Compound; Space group; Case; measured; Functional; Remark; Result
monoclinic Cd3ZnSe4; No. 4; -; -; HSE06@PBE; -; calculated direct band gap 1.541 eV
orthorhombic GeTi3O8; No. 65; -; -; PET-OMat-S (machine-learned potential); -; mean atomic volume 10 Å3/atom
monoclinic SnGe13; No. 8; -1% equibiaxial strain in (010); -; DFT (PBE); -; "unit-cell parameter a 17.76 Å; unit-cell edge length b 4.151 Å; c-axis length 9.991 Å; theoretical density 5.166 g cm⁻³; mean distance to the closest neighbouring atom 2.490 Å; shortest Sn–X distance (X in the first shell) 2.611 Å"
trigonal HfRuN2; No. 164; -; -; DFT (r2SCAN); -; "total DOS at the Fermi energy 0.529 states/eV per atom; Fermi velocity averaged over the Fermi surface 2.000 10⁵ m/s"
SnMoS4; P-6m2; -; -; rev-vdW-DF2; -; formation energy per atom -0.5 eV/atom
tetragonal LiZnSb; No. 129; -; -; DFT (r2SCAN); doubtful; D(E) averaged from about 0.2 eV below to about 0.2 eV above EF 0.045 states/eV per atom
Mo4AlS8; F-43m; at 1.5 GPa; -; DFT (r2SCAN); -; magnetic moment per atom 0.1 μB per atom
monoclinic VRu2NiSi4; No. 6; -; -; DFT (PBEsol); -; "theoretical density 6.760 g cm⁻³; mean distance to the closest neighbouring atom 2.369 Å; unit-cell parameter a 5.616 Å; unit-cell edge length b 2.955 Å; c-axis length 6.279 Å; interaxial angle β in the conventional cell 90.94 °"
NaBaTiBiO6; F-43m; -; -; DFT (PBEsol); -; average electron effective mass 0.35 m0
rhombohedral Cs4Mn3CoF12; No. 166; -; -; PBE+U; -; "unit-cell parameter a 6.308 Å; c-axis length 30.99 Å"
Ni3Al5; P4/mmm; -1% biaxial strain in the (001) plane; -; EAM (force field); doubtful: it relaxed to a cell whose proportions differ from the given one's by over 8%; "energy difference ΔE with respect to the unstrained lattice 0.789 meV per atom; average of the two in-plane principal stresses (tension taken as positive) -1.049 GPa"
orthorhombic InGaPAs; No. 25; -; -; MACE-MPA-0+D3(BJ) (machine-learned potential); without LO-TO splitting; maximum zone-center phonon frequency (no LO-TO splitting) 322 cm^-1
orthorhombic Ta3Hf4ZrSi8; No. 25; -; -; DFT (PBE); -; formation energy per atom -0.4 eV/atom
Ca4PBiO; I4mm; +0.5% biaxial strain in the (100) plane; -; PET-MAD-S 1.6 (machine-learned potential); -; mean atomic volume 24 Å3/atom
CoMoGe2; P21; -1% uniaxial strain along [010]; -; PET-OMAD-S (machine-learned potential); -; mean atomic volume 14 Å3/atom
C15b Laves phase MgCu4Sn; -; -; a = 7.042 Å; DFT (PBE); -; "unit-cell parameter a 7.088 Å; theoretical density 7.410 g cm⁻³; mean distance to the closest neighbouring atom 2.643 Å; shortest Cu–X distance (X in the first shell) 2.495 Å; first-shell Cu bond distance (max.) 2.517 Å"